Computed values

As measured, Cu2GeHgS4 (high-temperature orthorhombic, Pmn21) has a band gap of 1.6 eV. We ran PBE0 on stannite Cu$_2$GeHgS$_4$ (space group I$\bar{4}$2m, tetragonal) and found that its calculated energy band gap is 1.86 eV.

We ran DFT-LDA on FeIr2Rh (space group I-4m2) (at 6 GPa) and found that its calculated energy band gap is 0.00 eV.

We ran HSE on Li$_3$NaS$_4$Ti (space group P$\bar{4}$3m, cubic) and found that its calculated energy band gap is 3.74 eV.

We ran GW (G0W0 from HSE06) on In3GaTe2SeS (space group Cm) and found that its calculated energy band gap is 1.54 eV.

We ran r²SCAN on InN$_5$Sc$_3$Y (space group Imm2, orthorhombic) and found that its calculated energy band gap is 0.98 eV.

When Mo$_2$RuTi$_2$ (space group I4/mmm, tetragonal) is calculated with rSCAN, the calculated energy band gap is 0.00 eV.

When Cd$_5$S$_3$SeTe$_2$Zn (space group Cm, monoclinic) (-2% biaxial strain in the (010) plane) is calculated with HISS+SOC, the calculated energy band gap is 1.74 eV.

We ran DFT-LDA on AuCNS (space group R3m, rhombohedral) and found that its calculated energy band gap is 0.94 eV.

We ran HSE on Al$_2$Nb$_2$Zr (space group P4/mbm, tetragonal) and found that its calculated energy band gap is 0.00 eV.

As measured, LaN2OTa (perovskite) has an optical gap of 2.0 eV (powder, 298 K, diffuse reflectance onset). We ran HSE on LaN$_2$OTa (space group Ima2, orthorhombic) and found that its calculated energy band gap is 1.88 eV.

We ran HSE on FeIr$_3$Rh (space group Cm, monoclinic) (remark: not the ground state) and found that its calculated energy band gap is 0.00 eV.

We ran PBEsol+DMFT on B$_4$NbTa$_2$Zr (space group Pmm2, orthorhombic) and found that its calculated energy band gap is 0.00 eV.

We ran DFT-LDA on Ca$_2$MgO$_3$ (space group P$\bar{3}$m1, trigonal) and found that its calculated energy band gap is 3.84 eV.

We ran HSE06+D3 on I$_3$Sc (space group R$\bar{3}$, rhombohedral) (-3% biaxial strain in the (0001) plane) and found that its calculated energy band gap is 2.90 eV.

In experiments on N2 (Pa-3), the optical gap is 8.5 eV (film, 6 K, VUV absorption). When N (space group P4$_2$/mnm, tetragonal) is calculated with HSE06+D3 (remark: doubtful: two programs disagree under rev-vdW-DF2), the calculated energy band gap is 9.08 eV.

When Al$_2$GaP$_3$ (space group C222$_1$, orthorhombic) is calculated with evGW0@r2SCAN, the calculated energy band gap is 2.25 eV.

We ran r²SCAN on Br$_5$ClCs$_2$Pb (space group I4mm, tetragonal) and found that its calculated energy band gap is 0.69 eV.

When HgI$_4$Sr$_2$ (space group R$\bar{3}$m, rhombohedral) is calculated with optB86b-vdW, the calculated energy band gap is 3.32 eV.

When CuGaTe$_4$Zn$_2$ (space group I$\bar{4}$2m, tetragonal) is calculated with r2SCAN+D3(BJ)-ATM, the calculated energy band gap is 1.20 eV.

When I$_5$In$_2$K$_3$ (space group C2/m, monoclinic) is calculated with evGW0@r2SCAN, the calculated energy band gap is 3.78 eV.

When Ba3SrC8 (space group C2) is calculated with r2SCAN+SOC, the calculated energy band gap is 2.51 eV.

When GeS$_4$Sc$_2$ (space group R3m, rhombohedral) is calculated with HSE03, the calculated energy band gap is 0.70 eV.

When Mg2Cd2HgSeTe4 (space group Cm) (-3% biaxial strain in the (010) plane, other dimensions held) is calculated with DSH, the calculated energy band gap is 2.10 eV.

We ran r2SCAN+rVV10 on MoNi$_5$ (space group Cmmm, orthorhombic) and found that its calculated energy band gap is 0.00 eV.